First-principles data

* InAlO3(10-10) surface [No. 194], 5.6 Å thick: PBEsol surface energy σ 0.94 J/m2
* chalcopyrite zinc germanium arsenide(110) surface, 5.9 Å thick: MACE-MPA-0 (machine-learned potential) surface energy σ 0.55 J/m2
* Ta3NbO10 [P1]: MACE-MPA-0 (machine-learned potential) V/N 12.5 Å³ per atom
* Cs3Y3N2 [No. 189]: LDA N(E) within ~0.4 eV of EF 0.923 states/eV per atom
* W2Mo(001) surface [No. 139], 4.7 Å thick: BLYP (remark: doubtful: it includes the strain energy of another functional's geometry) surface energy σ 3.51 J/m2
* L10 NiCu(110) surface [No. 123], 7.0 Å thick: EAM (force field) surface energy σ 1.68 J/m2
* CoNi3SiGe3 [No. 6], Si_Ni^× (next to 2 Co, 4 Ge, 2 Ni and 2 Si), 32-atom host supercell: r²SCAN average nearest-neighbor outward relaxation at the defect site 0.055 Å, max. displacement of host atoms 0.233 Å
* ordered Hf0.5Ti0.5O2(100) surface [No. 119], 5.8 Å thick: HSE03 calculated smallest valence-to-conduction band gap at the same k-point 4.095 eV
* AlB3N4, 2D form: PBE average nearest-neighbor distance ⟨dNN⟩ 1.501 Å, thickness between the outermost atoms 0.000 Å, a-axis lattice constant 5.361 Å, average distance d_avg from B to the 3 nearest atoms 1.496 Å, average distance d_avg from Al to the 3 nearest atoms 1.711 Å
* cobalt (Co) [No. 225], (001) facet, 5.2 Å thick: rev-vdW-DF2 (remark: doubtful: it includes the strain energy of another functional's geometry) surface energy σ 2.93 J/m2 [expt.: Co (Fm-3m): mean surface energy = 1.95 J/m² (solid-vapour, near melting point)]
* Ni3Sn3Bi [No. 8]: LDA (remark: doubtful: it includes the strain energy of another functional's geometry) heat of formation -0.22 eV/atom
* ordered Al0.75Ga0.25As [No. 215]: r²SCAN mass per unit volume 4.093 g/cm³, average nearest-neighbor distance ⟨dNN⟩ 2.456 Å, a-axis lattice constant 5.674 Å, average distance d_avg from Al to the 4 nearest atoms 2.455 Å
* vanadium aluminum carbide MAX phase [No. 194]: LDA N(E) within ~0.4 eV of EF 0.522 states/eV per atom
* yttrium antimonide (YSb), thin film exposing the (001) face, thickness ≈ 12 Å, Lu substituted for the outermost Y: PBE work function 4.21 eV
* Ge5Si [No. 4], Bi_Si, site fraction 1/4: PBEsol a-axis lattice constant 5.742 Å, length of lattice vector b 5.743 Å, lattice parameter c 9.013 Å, average of the 4 shortest interatomic distances from the doping site 2.708 Å, change in average atomic volume 4.792 %
* Hf2SnS6 [C2/m], sheet, 2 layers: rev-vdW-DF2 average electron effective mass 0.47 m0
* Sc2ZnAl [No. 225]: LDA N(E) within ~0.2 eV of EF 0.629 states/eV per atom, mean Fermi speed 3.258 10⁵ m/s
* Hf2CSn MAX phase [P63/mmc], N substituting for C, 1 in 8: PBE (remark: doubtful) N(E) within ~0.4 eV of EF 0.320 states/eV per atom
* GeSi11 [No. 8], Si_i^×, Si-rich environment, 36 atoms per supercell: MACE-MPA-0 (machine-learned potential) E_form 2.49 eV
* ordered Hf0.5Ti0.5S0.5Se1.5 [No. 156]: r2SCAN+rVV10 N(E) within ~0.4 eV of EF 0.141 states/eV per atom
* ordered Sn0.5Ge0.5SeS, 2D form: PBE+D3(BJ) VBM depth below vacuum 6.02 eV
* Cs2AgCrCl6 [No. 164], Cs_i^×, 30-atom host supercell: PBE max. displacement of host atoms 0.984 Å
* ordered Sn0.5Ge0.5HfO4 [No. 3]: r2SCAN+rVV10 average electron effective mass 0.47 m0
* orthorhombic indium monosulfide: PBE calculated Eg 0.90 eV [expt.: band gap = 1.9 eV (orthorhombic)]
* bulk Janus 3R-MoSSe, 2D form, 3-layer: revTPSS (remark: doubtful) VBM depth below vacuum 3.82 eV
* brookite titania(010) surface [No. 61], 9.3 Å thick: LDA VBM depth below vacuum 8.19 eV [expt.: TiO2 (phase not stated): ionisation energy = 7.3 eV]
* ordered ZnSe0.5Te0.5(11-20) surface [No. 156], 8.4 Å thick: r²SCAN electron affinity (EA) 3.37 eV
* CeZnSbO(100) surface [No. 129], 8.2 Å thick: PBEsol N(E) within ~0.2 eV of EF 1.548 states/eV per atom, spin polarization P close to the Fermi level 94.73 %, maximum spin magnetic moment on a single atom 0.874 μ_B
* Li3AuH4O4 [No. 8]: LDA (remark: doubtful: it includes the strain energy of another functional's geometry) heat of formation -1.44 eV/atom
* NbMo(010) surface [No. 65], 11.5 Å thick: PBE work function 4.48 eV
* monoclinic AlGaO3 [No. 12]: GLLB-SC calculated Eg 5.53 eV [expt.: AlGaO3 (alloy, R-3c): band gap = 6.45 eV (film, XPS energy-loss onset)]
* chalcopyrite copper aluminium diselenide [No. 122], Al_Se^×, 32-site supercell, all Δμ = 0 relative to the elemental phases: PBEsol E_form 3.68 eV